rocksalt yttrium monoselenide by DFT (PBEsol) => average volume per atom 23.0 Å³ per atom; vs observed: volume 23.19 Å³/atom (diffraction)
titanite-type CaGe₂O₅ in C2/c, +1.2% biaxial strain parallel to (100) by DFT (r2SCAN) => average volume per atom 11.7 Å³ per atom; vs observed: unstrained CaGe2O5 (P1): volume 11.28 Å³/atom (diffraction)
monoclinic AlGaSSe₂ in Cm, Cm ordering, 57% unlike pairs by DFT (PBEsol) => directionally averaged hole effective mass (harmonic mean) 1.076 m_0, energy per atom referenced to the Cc atomic arrangement -0.975 meV atom⁻¹
monoclinic MgGa₂Se₂S₂ in C2 by DFT (PBEsol) (remark: doubtful) => directionally averaged hole effective mass (harmonic mean) 0.464 m_0
cubic PbIn₂O₄ in Fd-3m by DFT (PBEsol) => electron effective mass 1.30 m_0
tetragonal Ag₂ZnSiO₄ in I-4 by DFT (PBEsol) (remark: doubtful: the gap is so narrow that the bands may be inverted) => directionally averaged hole effective mass (harmonic mean) 2.079 m_0
α-SnSe in Pnma, -1.5% uniaxial strain along [001] by r²SCANh => calculated energy band gap 1.29 eV; vs observed: unstrained SnSe (Pnma): band gap 0.9 eV (indirect)
tetragonal Ba₂GaNbO₆ in P4/mmm, -2.4% axial strain in the [100] direction by evGW0@PBEsol => calculated energy band gap 2.75 eV
trigonal Co₆PtGe₄ in P3m1, +1.5% biaxial strain parallel to (0001) by TASK => DOS near EF (about ±0.4 eV) 0.849 states/eV per atom, spin polarization near the Fermi level -59.02 %, largest single-site spin moment (m_max) 2.019 Bohr magnetons
monoclinic Mg₃Pb₃Cu₄In₄ in C2/m, C2/m ordering, 75% unlike pairs by DFT (PBEsol) (remark: doubtful) => total energy with respect to the C2/m configuration with 100% unlike-atom pairs 8.434 meV atom⁻¹
tetragonal WPtCu in I4mm by DFT (r2SCAN) (remark: doubtful: two programs disagree under PBEsol) => extinction coefficient κ (λ = 589 nm) 2.941
trigonal Al₃Ga₃N₅As in P3m1 by SevenNet-0 (machine-learned potential) => E_form -0.80 eV/atom
tetragonal Hf₅RhRu₄ in P4/mmm, +2% biaxial strain parallel to (001) by PET-OMat-S (machine-learned potential) => average volume per atom 17.6 Å³ per atom
orthorhombic molybdenum diphosphide in Cmc2₁, at a pressure of 9 GPa by BEEF-vdW => average volume per atom 14.1 Å³ per atom
cubic vanadium monoxide in F-43m by RPA@r²SCAN (remark: not the ground state) => E_form -1.69 eV/atom; vs observed: VO (face-centred cubic, Fm-3m): formation enthalpy -431.8 kJ/mol, or -2.238 eV/atom (298 K)
orthorhombic ordered Sn₀.₂Si₀.₈ in Imm2, in the GeSi₄ lattice by hybrid DFT (HSE06) => calculated energy band gap 0.65 eV
LuTaN2O in P4mm, at 10 GPa by HSE12s+SOC => calculated energy band gap 1.87 eV
C10H2F4O2Se in P-1 by DFT-LDA => calculated energy band gap 3.03 eV
rhombohedral Fe₆NO in R-3 by SevenNet-l3i5 (machine-learned potential) => stiffness matrix element C44 67.25 GPa, Poisson's ratio (Voigt–Reuss–Hill average) 0.411, polycrystalline longitudinal elastic wave velocity vl 7.940 km s⁻¹, polycrystalline transverse sound velocity 3.090 km s⁻¹, Debye temperature (elastic) 484.5 K
monoclinic Mg₄La₄N₄SO₃ in Cm, +1.5% biaxial strain parallel to (001) by PET-OMAD-S+D3(BJ) (machine-learned potential) => average volume per atom 17.2 Å³ per atom
kesterite CZTS, at a pressure of 16 GPa by hybrid DFT (HSE06) => average volume per atom 17.3 Å³ per atom; vs observed: Cu2ZnSnS4 (I-4) at ambient pressure: volume 20.02 Å³/atom (293 K, diffraction)
rhombohedral BiAsTe₃ in R3m by TASK => calculated energy band gap 0.75 eV
NpSn3 in Pm-3m, +4.5% biaxial strain in the (001) plane, other dimensions held by DFT (r2SCAN) => DOS near EF (about ±0.4 eV) 0.748 states/eV per atom, largest single-site spin moment (m_max) 4.035 Bohr magnetons, strain energy Es 38.08 meV atom⁻¹, ⟨σ∥⟩ (tension positive) 4.634 GPa; vs observed: unstrained NpSn3 (AuCu3 type, Pm-3m): ordered moment 0.29 μB (for Np, from Mössbauer effect, not neutrons)
orthorhombic ordered Si₀.₅Ge₀.₅O₂ in Cmmm by HSE06@PBE => calculated energy band gap 5.18 eV